DFT results

ordered Ba0.75Sr0.25Si2 in R32, -1.6% biaxial strain in the (11-20) plane; PET-OMat-S (machine-learned potential); energy relative to the unstrained cell: 4.105 meV/atom; mean in-plane stress, positive in tension: -1.650 GPa
moschelite (HgI) in I4/mmm, at 2 GPa; LDA (VWN); mean electron mass: 0.16 electron masses
Ge2Si in P3m1; DFT-HSE06; computed band gap: 1.03 eV
Pt5InAs in P4/mmm; SevenNet-l3i5 (machine-learned potential); volume: 16.9 Å³ per atom
cubic perovskite TlCaF3, on the lattice of CsCaF3; PET-OMat-S (machine-learned potential); shear modulus (Hill average): 21.05 GPa; Young's modulus (Hill average): 53.70 GPa; elastic constant C11: 80.08 GPa; elastic constant C12: 19.87 GPa; elastic constant C44: 16.51 GPa; Poisson's ratio (Hill average): 0.276
ordered In0.5Al0.5As in F-43m, on the lattice of InAlP2; DFT-PBE; mean electron mass: 0.25 electron masses
MgB2ZrO6 in R-3; DFT-PBE (remark: doubtful: it includes the strain energy of another functional's geometry); energy of formation: -2.79 eV per atom
PbSnBi2 in P3m1, +1.5% biaxial strain in the (0001) plane; PW91 (remark: doubtful); mean Fermi velocity: 5.404 10⁵ m/s
ZnV2O6 in C2, at 15 GPa; DFT-PBEsol; volume: 9.8 Å³ per atom [measured: ZnV2O6 (C2) at ambient pressure: volume 11.07 Å³/atom (diffraction)]
AgPO3 in R3m; PBE0@PBE; computed band gap: 3.93 eV
Cu2O in Pn-3m, +1.5% uniaxial strain along [001], other dimensions held; LDA+U; lowest optical phonon at the zone centre (negative if imaginary): 58.05 cm⁻¹
BiFeAl2O6 in R3; PET-OMat-S (machine-learned potential) (remark: not the ground state); shear modulus (Hill average): 86.73 GPa; Young's modulus (Hill average): 221.3 GPa; elastic constant C11: 324.1 GPa; elastic constant C12: 132.8 GPa; elastic constant C13: 77.77 GPa; elastic constant C33: 272.1 GPa